{"compound": "ordered Si0.5Ge0.25Sn0.25", "space_group": "R3m, No. 160", "system": "-3.6% biaxial strain in the (0001) plane", "method": "PBEsol", "V/N [Å³/atom]": 22.7}
{"compound": "GeS", "space_group": "R3m, No. 160", "system": "-3% biaxial strain in the (0001) plane", "method": "MACE-MPA-0 (machine-learned potential)", "remark": "doubtful: it relaxed to a cell whose proportions differ from the given one's by over 8%", "V/N [Å³/atom]": 20.9, "expt.": "unstrained GeS (Pnma): volume = 20.48 Å³/atom (diffraction)"}
{"compound": "Ca2ZrVO6", "space_group": "P-1", "method": "PBE+U", "E_f [eV per atom]": -3.32}
{"compound": "Pd", "space_group": "Fm-3m, No. 225", "method": "PBE", "near-Fermi-level density of states (DOS, window half-width ≈ 0.2 eV) [states/eV per atom]": 2.175, "avg. Fermi velocity v_F [10⁵ m/s]": 2.833, "polycrystalline shear modulus in the Voigt-Reuss-Hill approximation [GPa]": 47.25, "Young's modulus (Voigt–Reuss–Hill average) [GPa]": 129.6, "c11 [GPa]": 202.7, "c12 [GPa]": 150.1, "expt.": "shear modulus = 48.3 GPa, Young's modulus = 113 GPa (fcc), C11 = 227.1 GPa (cubic, single crystal), C12 = 171 GPa (fcc, single crystal)"}
{"compound": "CdMnTi2O6", "space_group": "R3, No. 146", "system": "+1.5% biaxial strain in the (0001) plane", "method": "PBE", "V/N [Å³/atom]": 11.7}
{"compound": "Zr4CN3", "space_group": "Cmmm, No. 65", "method": "PBE", "near-Fermi-level density of states (DOS, window half-width ≈ 0.2 eV) [states/eV per atom]": 0.290}
{"compound": "Y6ScInN8", "space_group": "C2/m", "system": "+2.4% uniaxial strain along [001], other dimensions held", "method": "PBEsol", "theoretical smallest direct gap [eV]": 0.610}
{"compound": "CaCO3", "space_group": "Pnma, No. 62", "system": "+1.6% biaxial strain in the (001) plane, other dimensions held", "method": "r2SCAN+D3(BJ)", "m_e* [mₑ]": 1.33}
{"compound": "L10 MnNi", "space_group": "P4/mmm, No. 123", "system": "at 9 GPa", "method": "MEAM (force field)", "V/N [Å³/atom]": 11.1, "expt.": "MnNi (P4/mmm) at ambient pressure: volume = 11.89 Å³/atom (diffraction)"}
{"compound": "SnPbS4", "space_group": "I-4, No. 82", "method": "PET-OMAD-S (machine-learned potential)", "polycrystalline shear modulus in the Voigt-Reuss-Hill approximation [GPa]": 8.40, "Young's modulus (Voigt–Reuss–Hill average) [GPa]": 20.91, "c11 [GPa]": 20.87, "c12 [GPa]": 3.68, "c13 [GPa]": 16.60, "c33 [GPa]": 33.00}
{"compound": "CdCu3S4", "space_group": "P4mm, No. 99", "system": "on the lattice of CdSn3S4", "method": "rev-vdW-DF2", "avg. NN distance r_NN [angstrom]": 2.440, "average of the 4 shortest interatomic distances from the Cu site [angstrom]": 2.454}
{"compound": "NaNbO3", "space_group": "R3m, No. 160", "system": "+1.6% biaxial strain in the (0001) plane", "method": "PBE", "E_strain [meV per atom]": 4.861, "half-trace of the in-plane stress tensor (compression negative) [GPa]": 3.841}